First-principles data

NiAl (P4/mmm)
functional: r²SCAN
remark: doubtful
volume: 11.7 A^3/atom
measured: NiAl (Pm-3m): volume 11.96 Å³/atom (diffraction)

SnGeSi<sub>10</sub> (Cm), P dopant on a Si site (site 1 of 10), 1 of 30 replaced
functional: GFN1-xTB (tight binding)
calculated energy of the lowest unoccupied state relative to the highest occupied state: 0.000 eV

δ-GaSe (P6<sub>3</sub>mc), isolated sheet, 4-layer
functional: PBE+D3(BJ)
conduction band minimum below the vacuum level: 4.11 eV
measured: GaSe (phase not stated): electron affinity 3.35 eV

LiGaSe2 (I-42d), (110) surface, 4.2 Å film
functional: r²SCAN
calculated minimum direct band gap: 3.120 eV
measured: bulk LiGaSe2 (I-42d): band gap 3.4 eV (powder, optical band gap)

Mg3HgSTe3 (P3m1), (11-20) surface, 11.1 Å film
functional: PW91
conduction band minimum below the vacuum level: 3.49 eV

HfSSe (C2/m), isolated sheet, 3-layer
functional: r2SCAN+D3(BJ)
mean nearest-neighbor separation: 2.573 Å
height difference Δz between the highest and lowest atoms: 15.36 Å
average layer spacing d<sub>avg</sub>: 6.093 Å

Ga6PAs2Sb3 (Pm), neutral Ga vacancy (site 5 of 6), 24-atom cell
functional: GGA-PBEsol
calculated energy of the lowest unoccupied state relative to the highest occupied state: 0.000 eV

Hf2ZrTiO8 (C222)
functional: GGA-PBE
calculated energy band gap: 2.95 eV

PtAg<sub>3</sub> (Pm-3m), (111) surface, 4.6 Å thin film
functional: GGA-PBEsol
work function Φ: 5.03 eV

Ni<sub>2</sub>O<sub>3</sub> (R-3c)
functional: HSE
total magnetic moment per atom: 0.40 Bohr magnetons per atom

ordered Si<sub>0.5</sub>Ge<sub>0.5</sub> (R-3m)
functional: GGA-PBEsol
volume: 21.3 A^3/atom

Ag3Cd (P63/mmc), neutral Cd vacancy, 24-atom cell
functional: DFT-LDA
remark: doubtful
average DOS within approximately ±0.4 eV of the Fermi level: 0.310 states/eV per atom

CdHgZnTe3 (Imm2), (100) surface, 6.7 Å film
functional: RPBE
remark: doubtful: it includes the strain energy of another functional's geometry
surface formation energy: 0.14 J/m^2

Ca<sub>3</sub>BN<sub>3</sub> (P4/mmm), (110) surface, 10.1 Å thin film
functional: revPBE
remark: doubtful: it includes the strain energy of another functional's geometry
surface formation energy: 0.56 J/m^2

PdCoIr2Si8 (Cmmm), Pt substituting for Ir, 1 in 4
functional: AM05
remark: doubtful: it includes the strain energy of another functional's geometry
substitution energy: 0.01 eV

MoSTe (Pm), Bi dopant on a Te site (site 2 of 4), 25% Bi-doped
functional: PBE+D3(BJ)
average DOS within approximately ±0.4 eV of the Fermi level: 0.469 states/eV per atom